## hexagonal ScZrSnN in P63mc, #186, on the lattice of ScTiSnN
hybrid DFT (HSE06) results
calculated band gap: 0.0 eV

## tetragonal SrCaO2 in I41/amd, #141, +3% uniaxial strain along [110]
DFT-PBEsol results
volume: 15 Å³ per atom

## cubic Ta3Mo5 in Im-3m, #229
r²SCAN+SOC results
density of states within about 0.2 eV of the Fermi level: 0.481 states/eV per atom

## monoclinic Rb2SnHg2Te4 in C2/m, #12
DFT-PBEsol results
calculated smallest direct gap: 0.682 eV

## TiWCu in I4mm
SevenNet-l3i5 (machine-learned potential) results
remark: doubtful: it relaxed to a cell whose proportions differ from the given one's by over 8%; without LO-TO splitting
top optical phonon: 176 cm⁻¹

## tetragonal Zn2InGa in P4/mmm, #123
DFT (r2SCAN) results
density of states within about 0.2 eV of the Fermi level: 0.331 states/eV per atom

## Pb2SiGe3 in Imm2
DFT-PBEsol results
volume: 28 Å³ per atom

## rhombohedral Be4Mg3Se2Te5 in R3m, #160
DFT-PBEsol results
hole mass (harmonic mean over directions): 0.458 m_e
shear modulus (Hill average): 21.84 GPa
Young's modulus (Hill average): 57.19 GPa
elastic constant C11: 82.19 GPa
elastic constant C12: 31.02 GPa

## hexagonal Zr2MoB6 in P6/mmm, #191
DFT (LDA) results
remark: doubtful: it includes the strain energy of another functional's geometry
energy of formation: -0.8 eV per atom

## orthorhombic Mg3HgO4 in Imm2, #44
AM05 results
hole mass (harmonic mean over directions): 1.996 m_e

## tetragonal Y2PdRh in P4/mmm, #123
BEEF-vdW results
resistivity times mean free path, ρλ (along c): 10.91 10⁻¹⁶ Ω m²

## stannite MgCu2SnS4
hybrid DFT (HSE06) results
lattice constant a: 5.550 Å
lattice constant c: 10.86 Å
density: 3.954 g/cm³
mean distance to the nearest neighbour: 2.363 Å
mean distance from Cu to its 4 nearest neighbours: 2.338 Å

## tetragonal Mg3Y2Hf in P4/mmm, #123
DFT-PBEsol results
energy of formation: 0.0 eV per atom

## RbLi7O4 in P-43m
DFT-PBEsol results
hole mass (harmonic mean over directions): 2.299 m_e
highest zone-centre vibration of the computed cell: 596.5 cm⁻¹

## orthorhombic Ta2Nb2Mo3Pt in Pmmm, #47
SCAN+rVV10 results
calculated band gap: 0.0 eV

## Hf3ZrZn2N2 in Cm
PET-OMat-S (machine-learned potential) results
shear modulus (Hill average): 78.43 GPa
Young's modulus (Hill average): 196.0 GPa
highest zone-centre vibration of the computed cell: 523.5 cm⁻¹
energy of mixing from Hf2ZnN and Zr2ZnN in the R-3m structure: -0.302 meV/atom
Poisson's ratio (Hill average): 0.250
longitudinal speed of sound in a polycrystal: 4.772 km/s

## tetragonal Be2Hg2ZnS5 in I-4m2, #119, -3.6% uniaxial strain along [110]
DFT-PBEsol results
energy relative to the unstrained cell: 4.291 meV/atom
uniaxial stress, positive in tension: -1.920 GPa

## 2H-MoTe2 in P63/mmc, +1.2% shear strain between [11-20] and [0001]
HISS+SOC results
calculated smallest direct gap: 1.247 eV
experiment: unstrained MoTe2 (P63/mmc): smallest direct gap 1.06 eV (spectroscopic ellipsometry)

## rhombohedral K2InBiBr6 in R3, #146
hybrid DFT (HSE06) results
calculated band gap: 2.5 eV

## triclinic ScAl4Sb3P2 in P1, #1
DFT-PBEsol results
density: 3.684 g/cm³
mean distance to the nearest neighbour: 2.483 Å
lattice constant a: 5.972 Å
lattice constant b: 7.137 Å
lattice constant c: 7.298 Å
mean distance from P to its 4 nearest neighbours: 2.411 Å

## Ba2ZrSnO6 in P4/mmm
hybrid DFT (HSE06) results
calculated smallest direct gap: 4.369 eV
experiment: BaZr0.5Sn0.5O3 (alloy, Pm-3m): band gap 4.2 eV (UV-vis diffuse reflectance at room temperature)

## hexagonal Be2Nb in P6/mmm, #191
DFT (r2SCAN) results
energy of formation: -0.2 eV per atom
experiment: Be2Nb (Fd-3m): formation enthalpy -14.6 kcal/mol (298 K)

## MoVB4 in Immm
HISS results
volume: 8 Å³ per atom

## rhombohedral MgCd4S3Te2 in R3m, #160
hybrid DFT (HSE06) results
volume: 29 Å³ per atom

## orthorhombic Sc4CuAgGa6 in Fmm2, #42
AM05 results
density of states within about 0.4 eV of the Fermi level: 0.548 states/eV per atom

## tetragonal MnGa2Se4 in I-4, #82
WC results
largest spin moment on one atom: 4.055 μB
experiment: ordered moment 4.8 μB (for Mn, neutron powder diffraction at 4.2 and 3 K)

## CsMgH3 in R-3m
hybrid DFT (HSE06) results
calculated band gap: 3.7 eV

## tetragonal BaMgAl3 in I-4m2, #119
hybrid DFT (HSE06) results
bulk modulus: 48 GPa

## Lu2Mn3NiGe4 in C222
DFT-PBEsol results
density of states within about 0.2 eV of the Fermi level: 0.584 states/eV per atom
spin polarisation near the Fermi level: 0.69 %
largest spin moment on one atom: 2.183 μB

## tetragonal Ca2La4Sn2ON in I4/mmm, #139
DFT-PBEsol results
lowest optical phonon at the zone centre (negative if imaginary): 57.38 cm⁻¹

## rock-salt NaCl in Fm-3m, +1.6% biaxial strain in the (110) plane
PET-OMAD-S (machine-learned potential) results
volume: 23 Å³ per atom
experiment: unstrained NaCl (Fm-3m): volume 22.43 Å³/atom (diffraction)

## In5NAs3Sb in R3m, at 1 GPa
hybrid DFT (HSE06) results
volume: 26 Å³ per atom